Calculated properties

According to r2SCAN, CdS2Se2Zn3 (space group Amm2, no. 38) has a directionally averaged hole effective mass (harmonic mean) of 0.376 m0. At the PET-OMat-S+D3(BJ) (machine-learned potential) level, lead tetrachloride (PbCl4) (space group I-42m, no. 121) (3 GPa) shows a wavenumber of the lowest-lying optical phonon at the Brillouin zone centre (negative if imaginary) of 67.23 cm⁻¹. At the PET-OMat-S (machine-learned potential) level, AuCu4Hf (space group F-43m, no. 216) shows a polycrystalline longitudinal elastic wave velocity v_l of 4.373 km s⁻¹, a transverse acoustic velocity v_T in polycrystalline form of 2.390 km s⁻¹ and a Debye temperature from elastic constants of 330.2 K. According to r2SCAN, C2HfTi (space group Pmmn, no. 59) has a DOS near E_F (about ±0.2 eV) of 0.129 states/eV per atom. According to PET-OMAD-S+D3(BJ) (machine-learned potential), CsLi2RbSe4Zr (space group P2, no. 3) has a wavenumber of the lowest-lying optical phonon at the Brillouin zone centre (negative if imaginary) of 41.00 cm⁻¹. At the MS0 level, Mo2S2Se4W (space group Cm, no. 8) shows a computed smallest direct gap of 1.499 eV. At the r2SCAN+rVV10 level, AgCaCu (space group P4/nmm, no. 129) shows a DOS near E_F (about ±0.2 eV) of 0.411 states/eV per atom. At the PBEsol level, TlSe-type GaInTe2 (ε_biax = -1% in the (110) plane) shows a computed bandgap of 0.0 eV. According to PBEsol, BaAg2AlSn (space group Imm2) has a formation enthalpy of -0.3 eV per atom. According to r2SCAN, hexagonal close-packed zirconium has a ρ(300 K) of 42 μΩ·cm. In the lab, Zr (P63/mmc) shows a resistivity of 40 μΩ cm (hcp, 293 K). According to PBEsol+DMFT, AlF5Mn (space group Immm, no. 71) has a computed bandgap of 7.2 eV. At the PBEsol level, BrCl7Sr4 (space group P-43m, no. 215) shows a maximum zone-centre phonon frequency ω_max of the modelled cell of 199.7 cm⁻¹ and a formation energy referenced to the Fm-3m phases of SrCl2 and SrBr2 of 6.754 meV per atom. According to LDA, NiCu2 (space group P-3m1) (+2.25% uniaxial strain along [11-20]) has a volume of 11 Å3/atom. According to PBEsol, NiAs-type aluminum arsenide (+2% strain along [0001], no Poisson relaxation) (remark: without LO-TO splitting) has a highest optical phonon frequency at Γ of 350 cm⁻¹. Measurements on unstrained AlAs (zinc blende, F-43m) find a highest zone-centre phonon of 363 cm⁻¹ (Raman). At the MACE-MPA-0 (machine-learned potential) level, Cu2HgGeS2Te2 (space group C2) shows a wavenumber of the lowest-lying optical phonon at the Brillouin zone centre (negative if imaginary) of 33.10 cm⁻¹. According to GFN1-xTB (tight binding), Ge9Si (space group I-4m2, no. 119) (+1.6% strain along [110], no Poisson relaxation) has a wavenumber of the lowest-lying optical phonon at the Brillouin zone centre (negative if imaginary) of 50.30 cm⁻¹. According to HSE06, AgInZr (space group F-43m, no. 216) (remark: without LO-TO splitting) has a highest optical phonon frequency at Γ of 187 cm⁻¹. According to GFN1-xTB (tight binding), Ge7C (space group Amm2) (+0.8% biaxial strain in the (001) plane) has a DOS near E_F (about ±0.2 eV) of 0.150 states/eV per atom, an elastic strain energy of 1.044 meV per atom and a mean in-plane stress σ_∥ (positive = tensile) of 0.911 GPa. At the PBEsol level, AuPdSn (space group I4mm, no. 107) (constrained to the AgAuSn lattice) shows a ρλ along the c-axis of 11.09 10⁻¹⁶ Ω m². At the revTPSS level, O6OsRuSr (space group P312, no. 149) shows a formation enthalpy of -1.4 eV per atom. According to PBE0, Mg2OS (space group Cmmm, no. 65) (strained +1.8% in shear between [010] and [100]) has a computed smallest direct gap of 3.996 eV. At the MS0 level, AlAs3BIn (space group P3m1, no. 156) shows a formation enthalpy of -0.1 eV per atom. According to HISS, CuInY2 (space group Fm-3m, no. 225) (remark: without LO-TO splitting) has a highest optical phonon frequency at Γ of 156 cm⁻¹. According to PBEsol, Mg5OSe4 (space group Immm, no. 71) has a wavenumber of the lowest-lying optical phonon at the Brillouin zone centre (negative if imaginary) of -220.9 cm⁻¹. At the PBEsol level, GaIn2N4Sc (space group R3m, no. 160) shows a volume of 11 Å3/atom. According to LDA, Pt2Si (space group Fm-3m) has a volume of 15 Å3/atom. Experimentally, Pt2Si (I4/mmm) has a volume of 15.49 Å³/atom (diffraction). At the LDA+SOC level, InSc2Te2Y (space group P4mm, no. 99) (ε_biax = +0.8% in the (001) plane) shows a DOS near E_F (about ±0.2 eV) of 1.001 states/eV per atom. At the HSE06 level, AsHMg2 (space group R-3m, no. 166) (constrained to the Mg2PH lattice) shows a computed bandgap of 2.2 eV. According to LDA, NaLi2As (space group R3m) has a formation enthalpy of -0.6 eV per atom. According to PBEsol, Co5Ga (space group Cmmm) has a DOS near E_F (about ±0.2 eV) of 1.318 states/eV per atom, a degree of spin polarisation around E_F of -65.60 %, a G_VRH of 84.29 GPa, a Young's modulus (Voigt–Reuss–Hill average) of 223.5 GPa, a highest spin moment of any atom of 1.465 Bohr magnetons and a Voigt-Reuss-Hill Poisson ratio ν_VRH of 0.326. According to HSE06, GaY (space group Cmcm, no. 63) has a DOS near E_F (about ±0.2 eV) of 0.610 states/eV per atom and an avg. Fermi velocity v_F of 3.196 10⁵ m/s. At the PBEsol level, GdO2Rb (space group R-3m, no. 166) shows a wavenumber of the lowest-lying optical phonon at the Brillouin zone centre (negative if imaginary) of -77.18 cm⁻¹.